DFT results

* rhombohedral copper tin chloride (CuSnCl<sub>3</sub>) (R-3c), (11-26) slab: r2SCAN+rVV10 γ<sub>surf</sub> 0.25 J/m^2
* orthorhombic silver sulfide (Ag<sub>5</sub>S<sub>3</sub>) (Amm2): r2SCAN+rVV10 D<sub>calc</sub> 6.69 g/cm³, E<sub>hull</sub> (compound itself excluded from the hull) 22 meV per atom, E<sub>coh</sub> 3.22 eV atom⁻¹, DOS at the Fermi level 0.11 per eV per atom
* rhombohedral scandium vanadium nitride (ScVN<sub>2</sub>) (R-3m): r2SCAN maximum magnetic moment on an individual atom 1.18 μB, magnetic polarization J 0.00 T, magnitude of the spin polarization at the Fermi level 0.00 %, E(lowest non-FM order) − E(FM) -111 meV per magnetic atom
* orthorhombic F<sub>2</sub>O<sub>4</sub>Ru<sub>2</sub>V (Cmmm): r2SCAN+U (remark: the magnetic order is undecided) maximum magnetic moment on an individual atom 2.15 μB, magnetic polarization J 0.29 T, magnitude of the spin polarization at the Fermi level 29 %, E(lowest non-FM order) − E(FM) -16 meV per magnetic atom
* orthorhombic Ge<sub>2</sub>O<sub>6</sub>SrV (Pbcn): r2SCAN+U bulk modulus B 96 GPa
* triclinic C<sub>2</sub>CuN<sub>2</sub>S<sub>2</sub> (P-1): r2SCAN+rVV10 D<sub>calc</sub> 2.56 g/cm³, E<sub>hull</sub> (compound itself excluded from the hull) 341 meV per atom, E<sub>coh</sub> 4.80 eV atom⁻¹ [expt.: density = 2.356 g/cm³]
* triclinic BiCl<sub>8</sub>Sb (P-1): rev-vdW-DF2 magnetization M 0.00 μB per atom
* orthorhombic CaGe<sub>6</sub>Se<sub>8</sub>Sn (Immm): r2SCAN D<sub>calc</sub> 5.42 g/cm³, E<sub>hull</sub> (compound itself excluded from the hull) 113 meV per atom, E<sub>coh</sub> 3.47 eV atom⁻¹, DOS at the Fermi level 0.01 per eV per atom
* monoclinic lithium magnesium iron oxide (Li<sub>2</sub>MgFeO<sub>4</sub>) (P2/c): PBEsol+DMFT at 600 K, paramagnetic largest DMFT instantaneous on-site magnetic moment (z component) 3.96 μB, largest long-lived local moment along one axis in paramagnetic DMFT 3.84 μB, computed energy gap of the paramagnetic state from dynamical mean-field theory 0.9 eV
* orthorhombic CaCuMn<sub>2</sub>O<sub>12</sub>Tc<sub>4</sub> (Immm): r2SCAN+U magnetization M 0.00 μB per atom
* Sr3Ge2O7 (I4/mmm): r2SCAN D<sub>calc</sub> 5.93 g/cm³, E<sub>hull</sub> (compound itself excluded from the hull) 76 meV per atom, E<sub>coh</sub> 5.33 eV atom⁻¹
* orthorhombic niobium ruthenium boride (Nb<sub>5</sub>Ru<sub>4</sub>B) (Cmcm): r2SCAN formation enthalpy -0.34 eV atom⁻¹
* orthorhombic strontium ruthenium oxide (SrRu<sub>2</sub>O<sub>6</sub>) (Pnma): HSE06 computed min. direct gap 1.51 eV [expt.: SrRu2O6 (P-31m): band gap = 0.4 eV (single crystal, 10 K, Ru L3 RIXS)]
* tetragonal copper platinum sulfide (CuPtS<sub>2</sub>) (I4<sub>1</sub>/amd): r2SCAN+rVV10 D<sub>calc</sub> 8.71 g/cm³, E<sub>hull</sub> (compound itself excluded from the hull) 209 meV per atom, E<sub>coh</sub> 4.30 eV atom⁻¹, DOS at the Fermi level 0.34 per eV per atom
* orthorhombic Al<sub>2</sub>BaO<sub>6</sub>Te (Pmn2<sub>1</sub>): r2SCAN formation enthalpy -2.58 eV atom⁻¹
* monoclinic Ba<sub>5</sub>C<sub>2</sub>CuO<sub>2</sub> (C2/m): r2SCAN D<sub>calc</sub> 4.90 g/cm³, E<sub>hull</sub> (compound itself excluded from the hull) 68 meV per atom, E<sub>coh</sub> 4.59 eV atom⁻¹, DOS at the Fermi level 0.34 per eV per atom
* MnFe (R-3m): LDA, by a search for non-collinear orders net magnetic moment (non-collinear calculation) 0.00 μB per formula unit
* hexagonal intermetallic TiMn<sub>2</sub> (P6<sub>3</sub>/mmc): PBEsol bulk modulus B 240 GPa
* RbBaNbO4 (P212121): r2SCAN volume per atom 19.2 Å³ per atom
* cubic potassium lithium iridium hydride (K<sub>2</sub>LiIrH<sub>6</sub>) (Fm-3m): r2SCAN formation enthalpy -0.46 eV atom⁻¹
* monoclinic intermetallic Ce<sub>6</sub>Fe<sub>2</sub>Ga (C2/m), (010) slab: r2SCAN work function φ 2.95 eV
* tetragonal potassium yttrium sulfide (KYS<sub>2</sub>) (I4<sub>1</sub>/amd): HSE06 computed energy gap 3.01 eV [expt.: KYS2 (R-3m): band gap = 4.01 eV (doped, band edge in photoluminescence excitation)]
* tetragonal tantalum nickel hydride (Ta<sub>4</sub>NiH<sub>5</sub>) (I-4m2): r2SCAN D<sub>calc</sub> 13.70 g/cm³, E<sub>hull</sub> (compound itself excluded from the hull) 91 meV per atom, E<sub>coh</sub> 4.94 eV atom⁻¹, DOS at the Fermi level 0.43 per eV per atom
* monoclinic iron niobium oxide (FeNb<sub>2</sub>O<sub>7</sub>) (P2/c): r2SCAN+U+rVV10 formation enthalpy -2.39 eV atom⁻¹